Calculated properties

Within DFT-LDA, a two-dimensional structure of black As (2 layers thick) (remark: doubtful: so small a gap may close between the k-points) is found to have a computed band gap of 0.03 eV. In the lab, bulk As (black arsenic, Cmce) shows a band gap of 0.3 eV (direct, bulk). A (110)-oriented surface of SnPbS₂ in #123 (film thickness 11.7 Å) was studied in GGA-PBEsol, where its electron affinity equals 3.29 eV. A neutral B interstitial in HfTiN₂ in #187 (36-atom simulation cell) was studied in GGA-PBEsol, where its largest shift of a host atom equals 0.577 Å. A (110)-oriented surface of LiF (film thickness 4.3 Å) was studied in PBE+D3(BJ) (remark: doubtful: it includes the strain energy of another functional's geometry), where its surface energy equals 1.16 J/m2. As measured, LiF (Fm-3m) has a surface energy of 0.34 J/m² (single crystal, solid-vapour). A neutral S monovacancy (site 2 of 2) in 4H-SnS₂ (24-atom supercell, S-rich conditions) was studied in r2SCAN meta-GGA (remark: doubtful: it includes the strain energy of another functional's geometry), where its formation energy equals 1.83 eV. Within PBEsol+D3, a two-dimensional structure of BiSb₃Te₆ in #8 (layer count 1) is found to have an ionization energy of 5.05 eV. Within GGA-PBE, Fe₃Co₄ in #107 is found to have a density of states within about 0.4 eV of the Fermi level of 0.869 states/eV per atom, a spin polarisation near the Fermi level of -62.65 % and a largest spin moment on one atom of 2.698 μB. LaBiO₂I₂ in #99 was studied in r2SCAN+rVV10, where its hole mass (harmonic mean over directions) equals 0.741 m_e, its shear modulus (Hill average) equals 18.71 GPa, its Young's modulus (Hill average) equals 47.43 GPa, its elastic constant C11 equals 106.9 GPa and its elastic constant C12 equals 33.22 GPa. Within GGA-PBEsol, a (112̄0)-oriented surface of SnGe₃ in #156 (film thickness: 8.3 Å, termination: H) is found to have an ionization energy of 4.62 eV. A (112̄0)-oriented surface of KLuS₂ in #166 (film thickness 6.0 Å) was studied in GGA-PBE, where its surface energy equals 0.74 J/m2. A (111) film of Ta (about 13 Å thick, with Ti for the outermost Ta) was studied in GGA-PBEsol, where its mean distance to the nearest neighbour equals 2.720 Å, its height between the outermost atoms equals 11.88 Å and its distance from a replaced site to the nearest atom of the rest of the film equals 2.623 Å. Within GGA-PBE, MgZnO2 in Pmn21 is found to have a lattice constant a of 3.302 Å, a lattice constant b of 5.673 Å, a lattice constant c of 5.243 Å, a density of 4.115 g/cm³, a mean distance to the nearest neighbour of 1.990 Å and a shortest distance between two atoms of 1.985 Å. Within GGA-PBEsol, NaCl-type BaTe is found to have a volume of 41.9 Å³/atom. In the lab, it shows a volume of 42.62 Å³/atom (diffraction). A two-dimensional structure of 2H-CdI₂ (4 layers thick) was studied in HSE06@PBE, where its computed band gap equals 3.17 eV. As measured, CdI2 (P-3m1) has a band gap of 3.48 eV (an indirect gap, at 77 K, by optical absorption, on a single crystal). A Sb substitutional on Pb in Cs₂PbO₃ in #36 (1 in every 6 substituted) was studied in GGA-PBEsol (remark: doubtful), where its net spin moment of the cell equals 0.421 μB and its largest spin moment on one atom equals 0.045 μB. A Cl substitutional on O (5-fold site) in Ba₂LaNbO₆ in #12 (with 16.7% chlorine) was studied in GGA-PBEsol, where its lattice constant a equals 10.87 Å, its lattice constant b equals 6.014 Å, its lattice constant c equals 6.146 Å, its mean distance from the doped site to its nearest neighbour equals 2.614 Å and its change in volume per atom equals 10.56 %. Within HSE06 hybrid DFT, a (101̄1)-oriented surface of GeS₂ in #154 (film thickness 8.0 Å) is found to have a computed smallest direct gap of 1.615 eV. Within r2SCAN meta-GGA, SrPbTi₂O₆ in #25 is found to have a lattice constant a of 3.910 Å, a lattice constant b of 7.833 Å and a lattice constant c of 4.023 Å. Within DFT-LDA, YSc₃In₂P₃N₃ in #12 (remark: doubtful: it includes the strain energy of another functional's geometry) is found to have a formation energy of -0.96 eV/atom. A neutral N interstitial in Zr2CSe in R-3m (28-atom cell) was studied in GGA-PBEsol, where its largest shift of a host atom equals 0.610 Å. Within rev-vdW-DF2, a neutral Pt-on-Sn antisite defect (site 2 of 2) in Sn₃PtSe₈ in #164 (36-atom simulation cell) is found to have a mean outward shift of the defect site's first shell of neighbours of -0.207 Å and a largest shift of a host atom of 0.207 Å. Within PBEsol+D3, a neutral Ag monovacancy (next to 1 S and 5 Se) in Ag₄Bi₄Se₇S in #160 (32-atom simulation cell, with respect to the elemental phases) (remark: doubtful: it includes the strain energy of another functional's geometry) is found to have a formation energy of 0.32 eV. In₅GaPSb₄As in #8 was studied in SevenNet-l3i5 (machine-learned potential), where its volume equals 32.4 Å³/atom. A (112̄0)-oriented surface of Al₂CTe in #160 (film thickness 5.4 Å) was studied in GGA-PBEsol, where its surface energy equals 0.82 J/m2.